With HSE06, we obtain for KV3O7 (potassium vanadium oxide) in Pmmn a calculated Eg^dir of 1.61 eV. Calculations on Bi4GeTe7 in P-3m1 with r2SCAN+D4 yield a mean atomic volume of 33.9 Å^3/atom. With r2SCAN, we obtain for trirutile CrTa2O6 in P4_2/mnm a bulk modulus B of 226 GPa. Calculations on barium copper sulfide fluoride in P4/nmm with HSE06, with r2SCAN's spin-orbit correction yield a calculated energy gap of the photodiode's absorbing layer of 2.81 eV. With PBE0, we obtain for HfSnO4 in Cmmm a formation energy per atom of -2.65 eV/atom. Calculations on the (103) facet of Ta-W compound Ta5W3 in P4/mmm with r2SCAN+rVV10 yield an E_vac − EF of 4.63 eV. With r2SCAN, we obtain for the Fe-Co-Ga compound Fe5CoGa2 in P-4m2 a largest atomic magnetic moment of 2.74 Bohr magnetons, a magnetisation μ0M of 1.72 T, an abs((N_↑ − N_↓)/(N_↑ + N_↓)) at EF of 48 % and a min(E_non-FM) − EFM of 89 meV per magnetic atom. With r2SCAN, we obtain for SrRh6As4 in P-6m2 a mean atomic volume of 15.8 Å^3/atom. Experimentally, it has a volume of 15.66 Å³/atom (diffraction). Calculations on the (210) surface of Zr5In4Al in P4/m with r2SCAN yield a surface energy σ of 1.44 J m⁻². With HSE06, we obtain for BaLa2ZnO5 (barium lanthanum zinc oxide) in I4/mcm a calculated band-gap energy of 4.67 eV. In the lab, it shows an optical gap of 4.7 eV (roughly, from a Tauc plot for an indirect gap, at an unstated temperature, by diffuse reflectance, on a powder). Calculations on the (001) facet of Cs2Zn3S4 (cesium zinc sulfide) in Ibam with r2SCAN (remark: may be polar) yield a surface energy σ of 1.06 J m⁻². With r2SCANh, we obtain for SrGa2B2O7 in Cmcm a calculated Eg^dir of 5.91 eV, a calculated band-gap energy (incl. SOC) of 5.82 eV, a crystallographic density Dx of 4.31 g cm⁻³ and an energy above the convex hull of competing phases of 8 meV/atom. Calculations on the (2-1-12) facet of Zr2O (zirconium oxide) in P312 with r2SCAN yield a surface energy σ of 1.83 J m⁻². Calculations on In2BiSb in I-42d with rev-vdW-DF2 yield a formation energy per atom of -0.01 eV/atom. Calculations on the Li-Ni-Be compound LiNiBe4 in F-43m with r2SCAN yield a mean atomic volume of 8.8 Å^3/atom. With r2SCAN with spin-orbit coupling, we obtain for Cd2SnSiAs4 in I-4 an electronic band gap Eg at the r²SCAN+SOC level of 0.46 eV. Calculations on YCu2Te3 (yttrium copper telluride) in C2/m with Boltzmann equation in r2SCAN (remark: without scattering by electrons) yield a ratio of maximum to minimum directional lattice thermal conductivity at room temperature from the Boltzmann transport equation with the r2SCAN functional of 2.60, a lowest directional κL at room temperature (r2SCAN, phonon BTE) of 0.77 W/(m K) and an average κL (r2SCAN, 300 K) of 1.36 W/(m K). With r2SCAN, we obtain for Zr2WSi2 in P4/mbm a formation energy per atom of -0.77 eV/atom. Calculations on Sr3Ga3TaSi2O14 in P321 with r2SCAN yield a crystallographic density Dx of 5.11 g cm⁻³, an energy above the convex hull of competing phases of -19 meV/atom and a cohesive energy Ec of 6.01 eV/atom. Experimentally, it has a density of 5.12 g/cm³ (langasite type, single crystal, 298 K). Calculations on LiHgI3 (lithium mercury iodide) in Cmc2_1 with AMSET without the carriers' screening of phonons (r2SCAN's bands fitted to HSE06's, with spin-orbit coupling) yield an electron mobility at 900 K (AMSET) of 3 cm²/(V s), an n-type PF_max at 900 K calculated with AMSET of 3.2 μW/(cm K²), an AMSET thermopower at n = 10¹⁹ cm⁻³ and T = 900 K of -412 μV/K, a peak n-type ZT at 900 K with an assumed lattice thermal conductivity of 0.24, an AMSET electron mobility along the second-best axis at 900 K of 4 cm²/(V s) and an electron POP scattering rate at 900 K (undoped crystal) of 745.7 per ps. Calculations on Hf3Si2 (hafnium silicide) in P4/mbm with r2SCAN+rVV10 yield a total magnetic moment per atom of 0.00 μ_B/atom. With r2SCAN, we obtain for GaAl3P4 (gallium aluminum phosphide) in P-43m a lattice thermal conductivity κa at room temperature from r2SCAN BTE calculations of 48.99 W/(m K), a lattice thermal conductivity along the b axis at room temperature (BTE, r2SCAN) of 48.99 W/(m K), a c-axis lattice thermal conductivity at room temperature from the Boltzmann transport equation with r2SCAN of 48.99 W/(m K), a thermal-conductivity-weighted median phonon mean free path at room temperature from r2SCAN BTE calculations of 226.9 nm, a mean κ_lat at room temperature with no phonon–isotope scattering (r2SCAN phonon BTE) of 50.29 W/(m K) and a four-phonon contribution to the total scattering rate of heat-carrying phonons at room temperature (BTE, r2SCAN) of 6.0 %. With linear response in r2SCAN, we obtain for Al3Se2S2 in C2/m an electron-phonon coupling constant λ of 0.44. Calculations on Na2ZrTeO6 in P2_1/c with HSE06 yield a calculated Eg^dir of 4.68 eV. Calculations on RuAsP in P2/m with G0W0@r2SCAN (with r2SCAN's spin-orbit coupling added) yield a calculated spin-orbit-corrected G0W0 minimum direct gap of 1.18 eV and a calculated energy of the minimum direct gap above Eg in G₀W₀ with SO coupling of 0.51 eV. Calculations on BeGaAlTe4 (beryllium gallium aluminum telluride) in I-4 with HSE06 yield a calculated Eg^dir of 2.43 eV, a calculated band-gap energy (incl. SOC) of 1.45 eV, a crystallographic density Dx of 5.06 g cm⁻³ and an energy above the convex hull of competing phases of 5 meV/atom. With HSE06, we obtain for NaAg3O2 (sodium silver oxide) in Ibam a mean atomic volume of 16.3 Å^3/atom. Measurements on it find a volume of 16.00 Å³/atom (diffraction). Calculations on ε-FeSi in P213 (temperature: 300) with Boltzmann equation in r2SCAN yield an average κL at room temperature (BTE, r2SCAN) of 28.43 W/(m K), a lowest directional κL at room temperature (r2SCAN, phonon BTE) of 28.43 W/(m K), a ratio of maximum to minimum directional lattice thermal conductivity at room temperature from the Boltzmann transport equation with the r2SCAN functional of 1.00, a mean relative phonon linewidth at room temperature (BTE, r2SCAN) of 0.35 % and a relative coherence contribution to the lattice thermal conductivity at room temperature (BTE, r2SCAN) of 0.45 %. When FeSi (P213) is measured, the thermal conductivity is 10.1 W/(m K) (293 K). Calculations on W2Si (tungsten silicide) in Fddd with r2SCAN yield a calculated band-gap energy of 0.00 eV. With r2SCAN, we obtain for Ti2Nb2C3 in R-3m a crystallographic density Dx of 6.36 g cm⁻³, an energy above the convex hull of competing phases of -5 meV/atom, a cohesive energy Ec of 7.27 eV/atom and a total density of states (TDOS) at EF of 0.21 per eV per atom. Calculations on the Mg-Zr compound MgZr3 in Pm-3n with r2SCAN yield a total magnetic moment per atom of 0.00 μ_B/atom. Calculations on Ti3NbAl2C2 (titanium niobium aluminum carbide) in P3m1 with r2SCAN yield a formation energy per atom of -0.76 eV/atom.